| compound | symmetry | system | method | remark | result | expt. |
|---|---|---|---|---|---|---|
| Ru2IrNi | P2/m | at 20 GPa | PBEsol | - | d$_{max}$ from Ni to its first coordination shell 2.608 Å; volume change -5.256 % | - |
| WMoCo$_{6}$ | #187 | - | r²SCAN | - | net magnetization 0.46 μ_B/atom | - |
| NbOCl$_{3}$ | #136 | -2.4% biaxial strain in the (001) plane | PBE0 | - | theoretical direct gap E$_{g}$,dir 4.480 eV | - |
| Sc$_{2}$ZrAs$_{2}$Se$_{2}$ | #47 | +1.5% biaxial strain in the (010) plane | LDA | - | N(E) within ~0.2 eV of E$_{F}$ 0.426 states/eV per atom | - |
| BiCoS$_{3}$ | #99 | +1% uniaxial strain along [001] | LDA | - | N(E) within ~0.2 eV of E$_{F}$ 0.746 states/eV per atom; strain energy 0.039 meV atom⁻¹; uniaxial stress (+ tensile, − compressive) 0.490 GPa | - |
| La$_{2}$GaAlO$_{6}$ | #123 | at 2.5 GPa | PBEsol | - | theoretical direct gap E$_{g}$,dir 3.547 eV | - |
| PdAuSn$_{8}$ | #21 | +1.6% biaxial strain in the (010) plane | rSCAN | - | cell volume per atom 25.2 Å^3/atom | - |
| CdInAlO$_{4}$ | #74 | +1.5% biaxial strain in the (001) plane | MACE-MPA-0 (machine-learned potential) | - | cell volume per atom 12.7 Å^3/atom | - |
| CrVAs2 | P-3m1 | - | PBEsol | - | ΔE$_{f}$ -0.31 eV atom⁻¹ | - |
| In$_{3}$SbP$_{2}$ | #119 | -0.5% biaxial strain in the (110) plane | PET-OMat-S (machine-learned potential) | without LO-TO splitting | top zone-centre optical mode 283 cm⁻¹ | In3SbP2 (alloy, F-43m): highest zone-centre phonon = 295 cm⁻¹ (film, room-temperature Raman scattering) |
| YCl | R-3m | - | r²SCAN+D3(BJ) | - | N(E) within ~0.2 eV of E$_{F}$ 1.810 states/eV per atom; average electron speed at the Fermi level 0.958 10⁵ m/s | - |
| HfSiO4 | Cmmm | - | HSE06 | - | theoretical band-gap energy 3.47 eV | HfSiO4 (amorphous): band gap = 6.0 eV |
| EuSiN2 | P3m1 | - | HSEsol | - | net magnetization 1.75 μ_B/atom | - |
| SnGe | P63/mmc | - | PBEsol | - | average electron speed at the Fermi level 9.257 10⁵ m/s | - |
| Al4Sb3As | P-43m | on the lattice of Ga4Sb3As | HSE06 | - | theoretical direct gap E$_{g}$,dir 1.563 eV | - |
| Nd2NiO4 | I4/mmm | -2% biaxial strain in the (110) plane | PBEsol | - | N(E) within ~0.2 eV of E$_{F}$ 1.833 states/eV per atom; spin polarization near the Fermi level 91.34 %; maximum local spin moment 2.656 μB; strain energy 10.90 meV atom⁻¹; mean biaxial stress (tension positive) -6.795 GPa | Nd2NiO4 (P42/ncm): ordered moment = 3.2 μB (for Nd, at 1.5 K, by neutron diffraction, on a polycrystal) |
| SnSiGe$_{2}$ | #115 | +2% biaxial strain in the (001) plane | LDA | - | cell volume per atom 25.1 Å^3/atom | - |
| WSSe | - | ultrathin sheet | vdW-DF-C09 | doubtful | conduction-band effective mass 0.48 m0 | - |
| Si2CGe | I-42d | -1% biaxial strain in the (001) plane | PET-MAD-S 1.6+D3(BJ) (machine-learned potential) | - | cell volume per atom 14.5 Å^3/atom | - |
| GaC$_{2}$N | #17 | - | HSE06@PBE | - | theoretical direct gap E$_{g}$,dir 1.730 eV | - |
| LiAg$_{2}$ | #164 | - | PBE | - | N(E) within ~0.2 eV of E$_{F}$ 0.295 states/eV per atom; average electron speed at the Fermi level 10.95 10⁵ m/s | - |
| LaZn2Pt3 | Cmmm | +1.6% uniaxial strain along [010] | PBE | - | strain energy 1.335 meV atom⁻¹; uniaxial stress (+ tensile, − compressive) 1.373 GPa | - |
| B$_{2}$S$_{2}$Te | #109 | at 4.5 GPa | PBEsol | - | theoretical direct gap E$_{g}$,dir 1.719 eV | - |
| Fe$_{2}$Pt$_{2}$PdNi | #8 | - | LDA | - | N(E) within ~0.2 eV of E$_{F}$ 0.983 states/eV per atom; spin polarization near the Fermi level -40.70 %; maximum local spin moment 2.782 μB | - |
| Ba$_{2}$ZrTiO$_{6}$ | #225 | - | PBEsol | without LO-TO splitting | top zone-centre optical mode 780 cm⁻¹ | - |
| TaW | #65 | - | PET-OMat-S (machine-learned potential) | - | isotropic shear modulus μ (Hill approximation) 71.02 GPa; E$_{Hill}$ 193.7 GPa; Voigt-Reuss-Hill Poisson ratio ν$_{VRH}$ 0.363; longitudinal wave speed c$_{L}$ in a polycrystal 4.320 km/s; isotropic aggregate V$_{S}$ 2.001 km/s; elastic-constant Debye temperature T$_{D}$ 260.6 K | - |
| Pb2HfRuO6 | I4mm | - | PBE | doubtful: it includes the strain energy of another functional's geometry | ΔE$_{f}$ -1.79 eV atom⁻¹ | - |
| YNbO$_{4}$ | #115 | - | HSE06 | - | theoretical direct gap E$_{g}$,dir 3.510 eV | YNbO4 (C2/c): optical gap = 4.4 eV (luminescence excitation spectrum) |
| Co$_{2}$RuSi | #225 | on the lattice of Co2FeSi | PBEsol | - | net magnetization 0.84 μ_B/atom | - |
| HfW$_{3}$Mo$_{2}$N$_{6}$ | #164 | -1% biaxial strain in the (0001) plane | PBEsol | - | cell volume per atom 10.0 Å^3/atom | - |
| Zn$_{3}$Al$_{2}$O$_{6}$ | #160 | - | PBE | doubtful: it includes the strain energy of another functional's geometry | ΔE$_{f}$ -2.14 eV atom⁻¹ | - |
| Ba$_{2}$TiSnO$_{6}$ | #225 | - | PBEsol | - | ΔE$_{f}$ -2.77 eV atom⁻¹ | - |